* ordered In0.5Al0.5Sb [No. 156]: PBE+D3(BJ) calculated electronic band gap 0.38 eV
* ZrGe2N4 [No. 160]: DFT-PBEsol (remark: doubtful) hole conductivity effective mass (directional harmonic mean) 1.006 m₀
* RuNiCu [No. 42]: DFT (LDA) density of electronic states g(E) within roughly 0.2 eV on either side of the Fermi level 1.431 states/eV per atom, mean carrier speed at the Fermi energy 2.596 10⁵ m/s
* lonsdaleite Ge: GFN1-xTB (tight binding) C44 27.24 GPa
* MgCdZn2S4 [No. 156], -2% [0001] uniaxial strain: DFT-PBE average lateral strain 0.576 %
* TaN [P63/mmc]: DFT-PBEsol (remark: without LO-TO splitting) maximum zone-center phonon frequency (no LO-TO splitting) 598 cm⁻¹
* Ga3PAs2 [No. 8], -1.2% [001] uniaxial strain: PBE+D3(BJ) electron band mass 0.06 m₀
* NaCl-type WN: DFT (LDA) density 16.70 g/cm3, mean distance to the closest neighbouring atom 2.143 Å, lattice parameter along the a axis 4.285 Å, minimum nearest-neighbour distance for W 2.143 Å [experiment: a = 4.12 Å (cubic, powder X-ray diffraction); WN (hexagonal, P-6m2): density 15940 kg/m³]
* Ru2IrNi [No. 25], +1% [100] uniaxial strain: DFT-PBEsol density of electronic states g(E) within roughly 0.2 eV on either side of the Fermi level 1.168 states/eV per atom, mean carrier speed at the Fermi energy 3.141 10⁵ m/s, energy relative to the unstrained structure 1.542 meV atom⁻¹, uniaxial tensile stress (negative in compression) 4.032 GPa
* Sr3NbHf2O9 [No. 123]: DFT-PBE (remark: doubtful) density of electronic states g(E) within roughly 0.4 eV on either side of the Fermi level 0.155 states/eV per atom
* Ge5C [No. 156]: MACE-MPA-0 (machine-learned potential) volume 19.3 Å³ per atom
* Y2InN3 [No. 164]: DFT (r2SCAN) Voigt–Reuss–Hill shear modulus 97.87 GPa, VRH Young's modulus 246.9 GPa, C11 331.3 GPa, C12 105.5 GPa, C13 88.57 GPa
* ordered Sn0.5Ge0.25Si0.25 [No. 25], +1% equibiaxial strain in (001), other strain components zero: DFT-PBEsol calculated electronic band gap 0.00 eV
* Ag3In [P-3m1], -1.2% biaxial strain in the (0001) plane: DFT (LDA) volume 17.3 Å³ per atom [experiment: unstrained Ag3In (Pm-3m): volume 17.79 Å³/atom (diffraction)]
* ReWS2Se2, free-standing 2D crystal, at the lattice parameters of NbWS2Se2: DFT-PBE density of electronic states g(E) within roughly 0.2 eV on either side of the Fermi level 0.480 states/eV per atom, spin polarization around the Fermi energy 3.04 %, largest single-site spin moment (m_max) 0.072 μB
* RbSrLaWO6 [No. 216]: HSE06@PBE calculated electronic band gap 4.24 eV
* cubic LaTiO3, -2.4% biaxial strain parallel to (001): optB88-vdW volume 11.9 Å³ per atom [experiment: unstrained LaTiO3 (Pm-3m): volume 12.05 Å³/atom (diffraction)]
* YLuSi2O7 [No. 5]: SevenNet-0 (machine-learned potential) volume 13.1 Å³ per atom
* TaTiC2 [P63mc], at 5 GPa: optB88-vdW density of electronic states g(E) within roughly 0.2 eV on either side of the Fermi level 0.530 states/eV per atom
* RbCuAlN2 [No. 115], +0.5% biaxial strain parallel to (001): AM05 magnetization M 0.10 μB/atom
* Sc5Al2P7 [No. 12]: LAK calculated electronic band gap 0.00 eV
* BaCaYPO6 [No. 216]: DFT-PBE (remark: doubtful) hole conductivity effective mass (directional harmonic mean) 1.401 m₀
* WMo2N3 [No. 194]: DFT-PBE volume 10.1 Å³ per atom
* FePt2Ni9 [No. 123]: WC magnetization M 0.77 μB/atom
* SnAsGe2 [No. 25], under an applied pressure of 8 GPa: DFT (LDA) volume 18.7 Å³ per atom
* Bi3SbTe6 [No. 160], -1% biaxial strain parallel to (0001): PBE+D3(BJ) volume 32.7 Å³ per atom
* ZrN [No. 194], -0.75% [11-20] uniaxial strain: CHGNet 0.3.0 (machine-learned potential) energy relative to the unstrained structure 0.338 meV atom⁻¹, uniaxial tensile stress (negative in compression) -1.137 GPa
* Sn2GePb2 [No. 44]: DFT-PBEsol bulk modulus K 38 GPa
* Rb2PtC2 [P-3m1]: rSCAN calculated electronic band gap 1.17 eV
* monoclinic BaBiO3 [C2/m], +2.4% biaxial strain in the (010) plane, other dimensions held: MACE-MPA-0 (machine-learned potential) energy relative to the unstrained structure 15.07 meV atom⁻¹, ⟨σ∥⟩ (tension positive) 5.565 GPa
* IrCo2Cu2Al10 [No. 99], +3% biaxial strain parallel to (001): RPBE volume 17.2 Å³ per atom
* ordered SnS0.5Te0.5 [No. 6]: DFT-PBE volume 31.7 Å³ per atom